Computed values

Q: What does TASK give for Pb3Zn2Te5 in I-4m2?
A: The mean electron effective mass is 1.44 m_e.

Task: estimate the MS2 result for A15 Ti3Pd (remark: doubtful: it includes the strain energy of another functional's geometry).
Answer: formation energy -0.34 eV/atom

Task: estimate the rVV10 result for monoclinic PtPdSe4 in P21/c, No. 14.
Answer: volume 23.4 Å³/atom

Task: estimate the MACE-MPA-0 (machine-learned potential) result for orthorhombic PtPdGeSi in Pmn21, No. 31.
Answer: lowest optical phonon at the zone centre (negative if imaginary) 52.86 cm⁻¹

Q: What does DFT-r2SCAN give for Sc4YN5 in I4/m?
A: The elastic constant C13 is 102.9 GPa, the elastic constant C33 is 386.8 GPa, the elastic constant C44 is 161.2 GPa, the Poisson's ratio (Hill average) is 0.193, the longitudinal speed of sound in a polycrystal is 9.342 km/s and the transverse speed of sound in a polycrystal is 5.761 km/s.

Task: estimate the rev-vdW-DF2 result for tetragonal LaCo2Ge2 in I4/mmm, No. 139.
Answer: density of states within about 0.2 eV of the Fermi level 0.884 states/eV per atom

Q: What does HSEsol give for tetragonal Sc2HfGa in P4/mmm, No. 123?
A: The density of states within about 0.2 eV of the Fermi level is 0.657 states/eV per atom, the mean Fermi velocity is 3.963 10⁵ m/s, the shear modulus (Hill average) is 56.58 GPa, the Young's modulus (Hill average) is 139.7 GPa, the elastic constant C11 is 161.1 GPa and the elastic constant C12 is 28.18 GPa.

Task: estimate the DFT-r2SCAN result for tetragonal Mn4CoPd in P4/mmm, No. 123 (remark: doubtful: it relaxed to a cell whose proportions differ from the given one's by over 8%).
Answer: lowest optical phonon at the zone centre (negative if imaginary) 85.30 cm⁻¹

Task: estimate the evGW0@r2SCAN result for monoclinic Ga2AlInAs3Sb in Cm, No. 8 (-1% biaxial strain in the (100) plane).
Answer: calculated smallest direct gap 1.198 eV

Task: estimate the r2SCAN+D3(BJ) result for C2H2O4 in P21/c.
Answer: lowest optical phonon at the zone centre (negative if imaginary) 79.84 cm⁻¹

Q: What does EAM (force field) give for L12 PtNi3 in Pm-3m, No. 221 (remark: without LO-TO splitting)?
A: The highest zone-center phonon frequency is 287 cm-1.

Task: estimate the evGW0@r2SCAN result for rhombohedral aluminum monotelluride in R-3m, No. 166 (+1.5% biaxial strain in the (0001) plane, other dimensions held).
Answer: calculated smallest direct gap 2.398 eV

Q: What does DFT-PBEsol give for trigonal CaLaNi2As2 in P-3m1, No. 164?
A: The density of states within about 0.2 eV of the Fermi level is 0.487 states/eV per atom, the shear modulus (Hill average) is 44.26 GPa, the Young's modulus (Hill average) is 114.2 GPa, the elastic constant C11 is 180.4 GPa, the elastic constant C12 is 92.27 GPa and the elastic constant C13 is 50.12 GPa.

Task: estimate the DFT-r2SCAN result for trigonal In2GaTe2Se in P-3m1, No. 164 (+3% biaxial strain in the (11-20) plane, other dimensions held).
Answer: mean distance to the nearest neighbour 3.024 Å, shortest distance from In to its first shell of neighbours 2.997 Å and longest distance from In to its first shell of neighbours 3.092 Å

Task: estimate the vdW-DF2 result for rhombohedral Sn2Cd3SSe4 in R3m, No. 160 (on the lattice of Sn2Ge3SSe4) (remark: doubtful: it relaxed to a cell whose proportions differ from the given one's by over 8%).
Answer: calculated band gap 0.39 eV

Task: estimate the r2SCAN+D4 result for zircon-type LuPO4 in I41/amd (+3% uniaxial strain along [001]).
Answer: volume 11.5 Å³/atom
As measured, unstrained LuPO4 (I41/amd) has a volume of 11.45 Å³/atom (diffraction).

Q: What does DFT-PBEsol give for tetragonal Y3Ni2Au in P4/mmm, No. 123?
A: The volume is 19.8 Å³/atom.

Task: estimate the DFT-HSE06 result for rhombohedral W3Ta in R-3m, No. 166.
Answer: calculated band gap 0.00 eV

Q: What does PET-OMAD-S (machine-learned potential) give for cubic ZrPt3?
A: The longitudinal speed of sound in a polycrystal is 4.521 km/s, the transverse speed of sound in a polycrystal is 2.452 km/s and the elastic Debye temperature is 323.7 K.

Q: What does DFT-r2SCAN give for tetragonal IrAgCu2 in P4/mmm, No. 123 (at 2.5 GPa)?
A: The lowest optical phonon at the zone centre (negative if imaginary) is 90.00 cm⁻¹.

Q: What does HSE06+D3(BJ) give for TiSSe in P-3m1?
A: The volume is 19.1 Å³/atom.

Task: estimate the DFT-r2SCAN result for monoclinic LaCuSnS3 in P21/m, No. 11 (-1% biaxial strain in the (001) plane) (remark: doubtful: it relaxed to a cell whose proportions differ from the given one's by over 8%).
Answer: energy relative to the unstrained cell 0.657 meV/atom and mean in-plane stress, positive in tension -0.424 GPa

Task: estimate the DFT-r2SCAN result for tetragonal VW2 in I4/mmm, No. 139 (+1.5% shear strain between [001] and [110]).
Answer: mean distance to the nearest neighbour 2.657 Å, shortest distance from V to its first shell of neighbours 2.657 Å and longest distance from V to its first shell of neighbours 2.696 Å

Q: What does HSE06+D3(BJ) give for triclinic HgGaBr4 in P-1, No. 2?
A: The lowest optical phonon at the zone centre (negative if imaginary) is 21.50 cm⁻¹.

Q: What does SevenNet-0 (machine-learned potential) give for tetragonal PtAg2In in I-4m2, No. 119 (remark: doubtful: it relaxed to a cell whose proportions differ from the given one's by over 8%)?
A: The volume is 17.9 Å³/atom.

Task: estimate the r2SCAN+D3(BJ) result for trigonal AlGa3O4F4 in P3m1, No. 156.
Answer: lowest optical phonon at the zone centre (negative if imaginary) 94.85 cm⁻¹, mean electronic relative permittivity 2.770, long-wavelength refractive index (mean over directions) 1.664 and birefringence (extraordinary less ordinary index) -0.052

Q: What does DFT-HSE06 give for monoclinic Cd4SSe2Te in Cm, No. 8?
A: The density is 5.396 g/cm³, the mean distance to the nearest neighbour is 2.629 Å, the lattice constant a is 14.49 Å, the lattice constant b is 4.374 Å, the lattice constant c is 7.569 Å and the β of the conventional cell is 100.2 °.

Task: estimate the DFT-PBEsol result for rhombohedral RaIn2H6 in R3m, No. 160 (remark: doubtful).
Answer: hole mass (harmonic mean over directions) 0.968 m_e

Q: What does DFT-HSE06 give for monoclinic Ca4PCl5 in C2/m, No. 12?
A: The formation energy is -2.28 eV/atom.

Task: estimate the BEEF-vdW result for orthorhombic YAg in Cmcm, No. 63.
Answer: bulk modulus 60 GPa
When YAg (Pm-3m) is measured, the bulk modulus is 70.1 GPa (single crystal, from measured single-crystal elastic constants).

Task: estimate the DFT-HSE06 result for RbFeF6 in R-3m.
Answer: largest spin moment on one atom 2.620 μB

Task: estimate the r2SCAN-L result for monoclinic Mo2ReS5Te in Cm, No. 8.
Answer: density of states within about 0.4 eV of the Fermi level 0.337 states/eV per atom